Computed values

3C-SiC (F-43m) was studied in revPBE, where its volume equals 10.6 A^3/atom. As measured, it has a volume of 10.35 Å³/atom (diffraction).
Within MACE-MPA-0 (machine-learned potential), Pb2ScTaO6 (Amm2) (remark: without LO-TO splitting) is found to have a highest phonon wavenumber at q = 0 (without LO–TO splitting) of 710 cm^-1. Experiment gives Pb2ScTaO6 (Fm-3m) a highest zone-centre phonon of 830 cm⁻¹ (Raman scattering).
Within PET-OMat-S (machine-learned potential), PtCoNi6 (R-3m) is found to have a volume of 11.6 A^3/atom.
Within EAM (force field), Ni3Al4 (C2/m) (+1.5% shear strain between [001] and [010]) is found to have a strain energy per atom of 0.472 meV/atom and a shear stress τ of 0.726 GPa.